With MACE-MPA-0 (machine-learned potential), we obtain for CdIn2S4 in I-4 an isotropic shear modulus μ (Hill approximation) of 16.96 GPa, a Young's modulus E in the Hill approximation of 43.04 GPa, a C11 of 39.93 GPa, a C12 of 24.24 GPa, a C13 of 25.91 GPa and a C33 of 49.72 GPa.
Calculations on Hg4TeSe2S in P-42m with Stillinger-Weber (force field) yield an isotropic shear modulus μ (Hill approximation) of 18.40 GPa, a Young's modulus E in the Hill approximation of 49.42 GPa, a C11 of 70.70 GPa, a C12 of 43.32 GPa, a C13 of 43.27 GPa and a C33 of 70.96 GPa.
With MACE-MPA-0 (machine-learned potential), we obtain for Al<sub>4</sub>P<sub>2</sub>AsSb in Cm, no. 8 an isotropic shear modulus μ (Hill approximation) of 34.06 GPa, a Young's modulus E in the Hill approximation of 89.45 GPa, a Poisson's ratio (Voigt–Reuss–Hill average) of 0.313, a H<sub>V</sub> (empirical estimate) of 5.143 GPa, a longitudinal wave velocity of the polycrystalline aggregate of 6.179 km s⁻¹ and a polycrystalline shear wave velocity of 3.223 km s⁻¹.
With rigid-ion Morse (force field), we obtain for zinc metasilicate in R32, no. 155 an isotropic shear modulus μ (Hill approximation) of 73.58 GPa, a Young's modulus E in the Hill approximation of 198.6 GPa, a C11 of 344.7 GPa, a C12 of 187.5 GPa, a C13 of 110.3 GPa and a C33 of 473.0 GPa.
Calculations on BaLiTeF in P4/nmm, no. 129 with PET-MAD-S 1.6+D3(BJ) (machine-learned potential) yield an isotropic shear modulus μ (Hill approximation) of 25.63 GPa, a Young's modulus E in the Hill approximation of 63.36 GPa, a C11 of 85.31 GPa, a C12 of 14.56 GPa, a C13 of 28.18 GPa and a C33 of 51.95 GPa.
With PET-OMAD-S (machine-learned potential), we obtain for Ta3Nb5N8 in Pm an isotropic shear modulus μ (Hill approximation) of 175.4 GPa and a Young's modulus E in the Hill approximation of 440.9 GPa.
Calculations on ZrTiSi2 in Pmm2 with PET-OMAD-S (machine-learned potential) (remark: doubtful) yield an isotropic shear modulus μ (Hill approximation) of 48.89 GPa, a Young's modulus E in the Hill approximation of 129.7 GPa, a Poisson's ratio (Voigt–Reuss–Hill average) of 0.326, a longitudinal wave velocity of the polycrystalline aggregate of 6.072 km s⁻¹, a polycrystalline shear wave velocity of 3.086 km s⁻¹ and a Debye temperature Θ<sub>D</sub> from the average sound velocity of 410.4 K.
With MACE-MPA-0 (machine-learned potential), we obtain for TaMoCo<sub>6</sub> in P4/mmm, no. 123 an isotropic shear modulus μ (Hill approximation) of 121.6 GPa, a Young's modulus E in the Hill approximation of 309.8 GPa, a C11 of 352.8 GPa, a C12 of 173.8 GPa, a C13 of 165.2 GPa and a C33 of 342.1 GPa.
Calculations on CoNi<sub>2</sub>TeO<sub>6</sub> in R3, no. 146 with MACE-MPA-0 (machine-learned potential) yield an isotropic shear modulus μ (Hill approximation) of 68.10 GPa, a Young's modulus E in the Hill approximation of 180.2 GPa, a C11 of 281.5 GPa, a C12 of 133.4 GPa, a C13 of 104.7 GPa and a C33 of 283.1 GPa.
Calculations on TiGe in F-43m (on the lattice of SnGe) with PBE yield an isotropic shear modulus μ (Hill approximation) of 6.28 GPa, a Young's modulus E in the Hill approximation of 17.48 GPa, a C11 of 33.67 GPa, a C12 of 23.87 GPa and a C44 of 7.41 GPa.
With PET-OMat-S (machine-learned potential), we obtain for YAlN<sub>2</sub> in R-3m, no. 166 an isotropic shear modulus μ (Hill approximation) of 80.27 GPa, a Young's modulus E in the Hill approximation of 209.2 GPa, a C11 of 311.7 GPa, a C12 of 128.0 GPa, a C13 of 82.79 GPa and a C33 of 386.8 GPa.
With EAM (force field), we obtain for FeCoPd in I4mm an isotropic shear modulus μ (Hill approximation) of 44.83 GPa, a Young's modulus E in the Hill approximation of 123.3 GPa, a C11 of 257.7 GPa, a C12 of 113.0 GPa, a C13 of 160.5 GPa and a C33 of 159.1 GPa.
Calculations on InAs in P63/mmc with PET-OMat-S (machine-learned potential) yield an isotropic shear modulus μ (Hill approximation) of 10.08 GPa, a Young's modulus E in the Hill approximation of 28.51 GPa and an E − E<sub>WZ</sub> of 231.7 meV atom⁻¹. When InAs (F-43m) is measured, the shear modulus is 29.5 GPa (isotropic average of measured elastic constants) and the Young's modulus is 76 GPa (polycrystal).
With PET-MAD-S 1.6 (machine-learned potential), we obtain for PbCdTe<sub>2</sub> in R-3m, no. 166 an isotropic shear modulus μ (Hill approximation) of 17.76 GPa, a Young's modulus E in the Hill approximation of 46.88 GPa, a C11 of 65.56 GPa, a C12 of 33.67 GPa, a C13 of 32.30 GPa and a C33 of 63.25 GPa.
With PET-OMat-S (machine-learned potential), we obtain for NbTaSi2 in P4/mmm (on the lattice of HfTaSi2) an isotropic shear modulus μ (Hill approximation) of 43.09 GPa, a Young's modulus E in the Hill approximation of 116.6 GPa, a C11 of 182.7 GPa, a C12 of 149.1 GPa, a C13 of 59.19 GPa and a C33 of 283.9 GPa.
With MACE-MPA-0 (machine-learned potential), we obtain for GeSi<sub>3</sub> in P-4m2, no. 115 an isotropic shear modulus μ (Hill approximation) of 45.68 GPa, a Young's modulus E in the Hill approximation of 115.1 GPa, a C11 of 150.7 GPa, a C12 of 28.00 GPa, a C13 of 59.93 GPa and a C33 of 122.3 GPa.